First-principles data

| formula | symmetry | system | method | remark | highest optical phonon frequency at Γ [cm⁻¹] | lab value |
|---|---|---|---|---|---|---|
| Au₃Ca₂ | P3̄m1 | - | HISS | without LO-TO splitting | 192 | - |
| SrAsH | P2₁/m | biaxial ε_∥ = +1.6%, (010) plane | r2SCAN | without LO-TO splitting | 2001 | - |
| Na2HgSnS3Te | Cm | on the lattice of Ag2HgSnS3Te | PET-MAD-S 1.6 (machine-learned potential) | without LO-TO splitting | 362 | - |
| GaSc₂N₃ | P2₁/m | - | PBEsol | without LO-TO splitting | 660 | - |
| Rb2PdF6 | P-3m1 | - | vdW-DF2 | without LO-TO splitting | 524 | - |
| Ba2ZnTe2F2 | P-4m2 | - | PBEsol | without LO-TO splitting | 255 | - |
| PbCuPtMg | F4̄3m | - | optPBE-vdW | without LO-TO splitting | 196 | - |
| MgTi | P4/nmm | - | r2SCAN | without LO-TO splitting | 284 | - |
| Ni₂TaSi₂ | I4/mmm | - | LDA | without LO-TO splitting | 568 | - |
| InAlBP3 | Pmn21 | - | r2SCAN | without LO-TO splitting | 673 | - |
| TaTlCs₂Se₄ | I4̄2m | - | rev-vdW-DF2 | without LO-TO splitting | 266 | - |
| HfS2 | P63mc | - | rVV10 | without LO-TO splitting | 321 | HfS2 (1T, P-3m1): highest zone-centre phonon 337.4 cm⁻¹ (single crystal, 300 K, Raman scattering) |
| Ga₃Al₂AsBi₄ | Imm2 | - | r2SCAN | without LO-TO splitting | 316 | - |
| Mg2Zn5S7 | R3m | - | PBEsol | without LO-TO splitting | 406 | - |
| SnCa₂SrO | P4/mmm | - | LDA | without LO-TO splitting | 346 | - |
| ZnHg₂Cd₂S₅ | I4̄m2 | biaxial ε_∥ = -1.5%, (001) plane | PET-OMat-S (machine-learned potential) | without LO-TO splitting | 284 | - |
| CdI2-type PdTe₂ | - | +1% [112̄0] uniaxial strain | SevenNet-l3i5 (machine-learned potential) | without LO-TO splitting | 157 | - |
| NaBr₃ | P1̄ | - | PET-OMAD-S (machine-learned potential) | without LO-TO splitting | 194 | - |
| BeHg2Zn2Se5 | I-4m2 | +1.2% uniaxial strain along [100] | HSE06 | without LO-TO splitting | 474 | - |
| Ga₄InN₃As₂ | R3m | - | PBEsol | without LO-TO splitting | 610 | - |
| SnPbBa₂Se₃S | Pm | +2% [001] uniaxial strain | PBEsol | without LO-TO splitting | 192 | - |
| Mn₂CaP₂ | P3̄m1 | -0.75% [0001] uniaxial strain | SevenNet-l3i5 (machine-learned potential) | without LO-TO splitting | 355 | - |
| Pt₃Ti₅ | Cmmm | - | PBEsol | without LO-TO splitting | 294 | - |
| Ni₂RuFeY₄ | I4/mmm | biaxial ε_∥ = -0.75%, (110) plane | PET-OMat-S (machine-learned potential) | without LO-TO splitting | 202 | - |